- triclinic Co3IrO12Sr4 (space group No. 1): r²SCAN+U volume 12.0 Å³/atom
- trigonal FeGeKO4 (space group No. 150): r²SCAN+U volume 16.7 Å³/atom
- RbNaIn2Te4 (space group R-3m): r²SCAN+rVV10 volume 32.5 Å³/atom
- rhombohedral As2ClNaO3 (space group No. 160): r²SCAN+rVV10 volume 17.1 Å³/atom
- Heusler AlMnNi2: r2SCAN volume 11.9 Å³/atom
- monoclinic BiO2Tl (space group No. 15): HSE06+D3 volume 19.9 Å³/atom
- monoclinic CoFeH4O4 (space group No. 12): r²SCAN+rVV10 volume 7.9 Å³/atom
- trigonal Br7STi3 (space group No. 156): r²SCAN+rVV10 volume 25.3 Å³/atom
- cubic AlLi3 (space group No. 225): PBE volume 16.8 Å³/atom
- trigonal Mn2O3Zn (space group No. 164): HSE06 volume 10.5 Å³/atom
- rhombohedral Cl3CoH3O (space group No. 161): r2SCAN volume 13.9 Å³/atom
- Mn2CuH4 (space group Fd-3m): r2SCAN volume 7.4 Å³/atom
- monoclinic Ba2BiTe (space group No. 12): r²SCAN+rVV10 volume 42.4 Å³/atom
- PtBr2 (space group C2/m): r²SCAN+rVV10 volume 27.0 Å³/atom
- tetragonal NbNi4Si4Zr (space group No. 123): r2SCAN volume 13.2 Å³/atom
- orthorhombic AgAsCa (space group No. 62): PBE volume 21.9 Å³/atom; vs measured: AgAsCa (P-62m): volume 21.32 Å³/atom (diffraction)